As2Se3 [P21/c] was studied in PBE+D3(BJ), where its lattice constant a equals 4.060 Å, its lattice constant b equals 9.679 Å, its lattice constant c equals 12.81 Å, its density equals 5.365 g/cm³, its mean distance to the nearest neighbour equals 2.440 Å and its β of the conventional cell equals 108.0 °. Experiment gives it a = 4.3, b = 9.94, c = 12.906 Å (X-ray diffraction, on the paper's own axes) and a density of 4.85 g/cm³ (monoclinic, single crystal, 293 K).
The (10-10) face of Ti2CrN3 [P-3m1] (7.7 Å film) was studied in MACE-MPA-0 (machine-learned potential), where its surface energy equals 2.4 J/m².
IrAl3 [Pm-3m] was studied in GGA-PBE, where its calculated band gap equals 0.0 eV.
A neutral Te vacancy (site 4 of 5) in Mo4S2SeTe5 [Pm] (24-atom cell, from the pure elements) was studied in rVV10 (remark: doubtful: it includes the strain energy of another functional's geometry), where its formation energy equals 1.8 eV.
In6P3SbAs2 [P31m] was studied in PET-OMAD-S+D3(BJ) (machine-learned potential), where its longitudinal speed of sound in a polycrystal equals 4.152 km/s, its transverse speed of sound in a polycrystal equals 2.123 km/s and its elastic Debye temperature equals 236.4 K.
Sr2Li2AlSn [P63mc] was studied in GGA-PBE, where its density of states within about 0.4 eV of the Fermi level equals 0.423 states/eV per atom.
Within r²SCAN, Ta2NbWO8 [Pmmm] is found to have a mean distance from W to its 6 nearest neighbours of 2.032 Å.
A 2D sheet of WSSe [Pm] (1 layer) was studied in r2SCAN+D3(BJ)-ATM (remark: doubtful), where its electron affinity equals 3.4 eV.
Within GGA-PBE, CSi5 [C2/m] is found to have a mean distance from C to its 4 nearest neighbours of 1.899 Å.
KRb3Na4Te4 [P-43m] was studied in SevenNet-0+D3(BJ) (machine-learned potential), where its highest zone-centre vibration of the computed cell equals 137.1 cm⁻¹.
Within PW91, TiRuO4 [I41md] is found to have a density of states within about 0.4 eV of the Fermi level of 0.462 states/eV per atom.
Within vdW-DF-cx, the (11-20) surface of SnGeSi [P3m1] (6.2 Å film, hydrogen-capped) is found to have an electron affinity of 3.2 eV.
Within LAK, the (100) face of MgSiO3 [C2/m] (12.6 Å film) is found to have an ionization energy of 8.1 eV.
The (010) face of GaAl2P2As [Imm2] (5.9 Å film) was studied in GGA-PBE, where its mean distance to the nearest neighbour equals 2.380 Å, its distance between the film's outermost nuclei equals 4.350 Å and its shortest distance between two atoms equals 2.346 Å.
Within r²SCAN, Si4SSe7 [C2] is found to have a calculated band gap of 2.9 eV.
Within HSE06@PBE, a film with its surfaces parallel to the (101) planes of ZrO2 (about 15 Å thick, with Se for the outermost O) is found to have a calculated smallest direct gap of 2.423 eV.